Simulation summary

DFT-PBEsol gives tetragonal Rh₅Tc (P4/mmm) an electron-phonon resistivity at 300 K of 9.7 μΩ·cm. DFT (r2SCAN) predicts that hexagonal Zr₂CAs (P6₃/mmc) has a volume per atom of 16.5 Å³ per atom. r2SCAN+rVV10 gives LiBiTe2 (R-3m) a net magnetic moment μ of 0.00 μ_B/atom. PBEsol with the coupling to phonons gives orthorhombic LuSi (Cmcm) a γ of 2.66 mJ/(mol K²). a sum over the Fermi surface (r2SCAN on LDA's structure, without spin-orbit coupling) predicts that orthorhombic CaTe₂Br (Cmcm) has a spin polarization P of the electric current (P < 0 for minority spin) of 0.0 %. DFT-PBEsol gives B2 TcTi a ρ_calc of 8.38 g/cm^3 and a DOS(EF) of 0.79 per eV per atom. Boltzmann equation in r2SCAN predicts that AlRh(BO3)2 (R-3) (temperature: 300, grain: 20) has an orientation-averaged phonon thermal conductivity at 300 K from r²SCAN Boltzmann transport calculations of 43.36 W m-1 K-1, a κ_lat along the lowest-conductivity axis (T = 300 K, BTE, r²SCAN) of 35.16 W m-1 K-1, a lattice thermal conductivity anisotropy ratio κ_max/κ_min at 300 K (BTE, r2SCAN) of 1.35, a r2SCAN Boltzmann-equation mean phonon linewidth relative to frequency at 300 K of 0.5 %, an off-diagonal share of the lattice thermal conductivity at 300 K from r2SCAN Boltzmann transport of 1 % and a κL (r2SCAN, T = 300 K, grain size 20 nm) of 10.5 W m-1 K-1. DFT (r2SCAN) gives hexagonal RuTc₂C (P6₃/mmc) a formation enthalpy of 0.03 eV/atom. r2SCAN+rVV10 predicts that MgMoSi2 (P4/mmm) has a net magnetic moment μ of 0.00 μ_B/atom. hybrid DFT (HSE06) gives orthorhombic AgCsICl (Cmc2₁) a theoretical bandgap of 3.58 eV. r2SCAN+rVV10 gives orthorhombic ZrTeI (Pmmn) a formation enthalpy of -1.06 eV/atom. When AgNbO3 (phase not stated) is measured, the density is 6.8 g/cm³ (theoretical (X-ray) density). DFT (r2SCAN) predicts that AgNbO3 (Ima2) has a ρ_calc of 6.74 g/cm^3, an energy relative to competing phases of 17 meV atom⁻¹ and an E_coh per atom of 5.64 eV/atom. hybrid DFT (HSE06) gives monoclinic LiAlC₂N₄ (C2/m) a volume per atom of 9.8 Å³ per atom. DFT (r2SCAN) gives monoclinic MgNaPO₄ (P2₁/c) a ρ_calc of 2.44 g/cm^3, an energy relative to competing phases of 23 meV atom⁻¹ and an E_coh per atom of 5.19 eV/atom. In the lab, TeO2 (P41212) shows a cohesive energy of 3.57 eV per atom (heats of formation). In the lab, TeO2 (phase not stated) shows a density of 5.91 g/cm³ (one of two forms listed, form not named). DFT (r2SCAN) gives monoclinic TeO₂ (P2₁/c) a ρ_calc of 5.50 g/cm^3, an energy relative to competing phases of -60 meV atom⁻¹ and an E_coh per atom of 3.70 eV/atom. Boltzmann equation in PET-MAD (on a structure that the potential relaxed and DFT didn't) predicts that tetragonal AlLiSi₄ (I4₁/a) (temperature: 300) has an average lattice thermal conductivity at 300 K from the Boltzmann transport equation with a machine-learned potential of 19.90 W m-1 K-1, a BTE-calculated κ_latt in the direction of easiest heat flow at 300 K (ML interatomic potential) of 20.50 W m-1 K-1, a smallest eigenvalue of κ_lat (ML potential, phonon BTE, T = 300 K) of 18.7 W m-1 K-1, a lattice thermal conductivity anisotropy ratio κ_max/κ_min at 300 K (BTE, machine-learned potential) of 1.10, an average isotopically pure lattice thermal conductivity at 300 K (BTE, machine-learning potential) of 20.20 W m-1 K-1 and a mean frequency-normalised phonon linewidth at 300 K from MLIP-based Boltzmann transport of 0.7 %. isotropic Eliashberg theory in PBEsol predicts that tetragonal Ti₃ScN₄ (I4/mmm) has an isotropic Migdal–Eliashberg critical temperature of 4.3 K. DFT (r2SCAN) predicts that KAuO2 (Pmmm) (temperature: 300) has a 4ph scattering rate Γ_4ph normalised by the total rate for heat-carrying modes at 300 K (BTE with r2SCAN force constants) of 16 % and a r2SCAN BTE mean free path Λ50 at 50% thermal conductivity accumulation at 300 K of 19.4 nm. rev-vdW-DF2 gives trigonal K₃H₂ (P-3m1) a volume per atom of 30.1 Å³ per atom. r2SCAN+rVV10 predicts that SnWO4 (Pnma) has a ρ_calc of 5.85 g/cm^3 and an E_coh per atom of 5.84 eV/atom. hybrid DFT (HSE06) gives KI3Br3 (P1) a theoretical bandgap of 2.41 eV. a learned potential, which relaxed it where DFT didn't gives tetragonal Bi₃AgBa₂ (I4mm) a V (MLIP-relaxed) of 34.08 Å³ per atom, a MLIP formation energy of the MLIP-relaxed structure of -0.699 eV/atom and an E_hull (ML potential only, no DFT relaxation) of 71 meV atom⁻¹. Measurements on ZnP2O6 (C2/c) find a volume of 11.31 Å³/atom (diffraction). DFT (r2SCAN) gives α-ZnP₂O₆ a volume per atom of 11.4 Å³ per atom. DFT (r2SCAN) predicts that tetragonal W₇Ba₅K₄O₂₈ (P-4) has a formation enthalpy of -2.69 eV/atom.